Simulation summary

compound, symmetry, system, experiment, functional, result
yttrium zinc tantalum nitride Y₂Zn₂TaN₅, C2, -, -, r2SCAN+rVV10, atomic volume 12 Å³/atom
MnCuPo₂, P4/nmm, -, -, r²SCAN, bulk modulus K 16 GPa
Sr2MgAlN3, P21/c, -, -, r²SCAN, calculated density 4.30 g/cm^3; energy relative to the most stable decomposition products 45 meV/atom; cohesion energy 4.37 eV/atom
ruthenium osmium oxide RuOs₂O₆, Pbcn, (001) facet, -, r²SCAN, γ_surf 1.6 J/m2
holmium chromium oxide Ho₃CrO₆, R-3, -, -, r2SCAN+U, bulk modulus K 169 GPa
Ca2RuSbO7, Imma, transition: Néel, -, HSE06 fit to orders, molecular-field Néel point (HSE06 fit to ordered spin states) 59 K; Curie-Weiss temperature from HSE06 energy mapping -79 K; magnon band width W_mag (HSE06 fit to spin configurations) 11 meV; HSE06 magnon velocity vm by the energy-mapping method 7.7 km/s
ordered Ti₃Cr₃Ge₁.₅Si₀.₅Sb, P2₁/m, -, -, r²SCAN, maximum on-site magnetic moment 3.07 μ_B; Js 0.00 T; Fermi-level spin polarization magnitude 0.00 %; energetic preference for ferromagnetism over the lowest-lying alternative ordering -199 meV per magnetic atom
1T-tin(IV) selenide, P-3m1, -, -, r2SCAN+rVV10, bulk modulus K 33 GPa
Co3MnTa4Te8, P3m1, "double counting: fixed, bands: r2scan, kelvin: 600", -, "r2SCAN+DMFT at 600 K with a fixed double counting, paramagnetic", DMFT bandgap Eg in the PM phase 0.0 eV; long-time local moment from DMFT 2.01 μ_B; DMFT local moment μ_loc (instantaneous) 2.56 μ_B
titanium silver germanide Ti₃Ag₂Ge₃, C2/m, -, -, r²SCAN, ΔEf -0.4 eV/atom
ordered Cs₀.₅Li₀.₅Ge, Fd-3m, (110) facet, -, r²SCAN, γ_surf 0.3 J/m2
titanium tungsten carbide Ti₂W₂C₃, R-3m, (01-15) facet, -, r²SCAN, workfunction 4.0 eV
BaCu3PSe5, P1, -, -, r²SCAN, ΔEf -0.7 eV/atom
CuFe5O8, F-43m, -, "Cu0.5Fe2.5O4 (alloy, Fd-3m): saturation moment per atom = 0.7143 μB (10 K, saturation magnetization)", r2SCAN+U, maximum on-site magnetic moment 3.92 μ_B; Js 1.17 T; energetic preference for ferromagnetism over the lowest-lying alternative ordering -100 meV per magnetic atom
Y-Ag-Ga compound Y₄AgGa₃, Imma, -, -, r²SCAN, ΔEf -0.6 eV/atom
Tl₂BaTe₂O₈, R-3m, -, -, HSE, calculated bandgap energy 3.5 eV
Pd-In compound Pd₂In, Pnma, -, -, r2SCAN+rVV10, calculated density 11.15 g/cm^3; energy relative to the most stable decomposition products -12 meV/atom; cohesion energy 4.42 eV/atom; electronic density of states at the Fermi level N(EF) 0.41 per eV per atom
CaMg₂N₂ (calcium magnesium nitride), P-3m1, -, -, diffusion Monte Carlo on cohesion (with LDA's fixed nodes), DMC atomization energy per atom 3.88 eV/atom
MnV11N6H2, Imm2, -, -, r²SCAN, maximum on-site magnetic moment 2.72 μ_B; Js 0.01 T; Fermi-level spin polarization magnitude 5 %
MgW2O6, C2/c, -, -, r2SCAN+U, modulus of rigidity (G) 110 GPa; tensile modulus 279 GPa
gold chromium fluoride AuCrF₇, P2₁, -, -, r2SCAN+U+rVV10, calculated minimum direct band gap 1.74 eV
Mg3V2O5, R-3m, -, -, r2SCAN+U, net magnetic moment μ 0.0 μB per atom
Ga₂Te₃ (digallium tritelluride), Imm2, -, -, r²SCAN, bulk modulus K 26 GPa
calcium manganese titanium nitride CaMnTiN₃, Pmmn, -, -, r²SCAN, calculated density 4.43 g/cm^3; energy relative to the most stable decomposition products 1 meV/atom; cohesion energy 5.35 eV/atom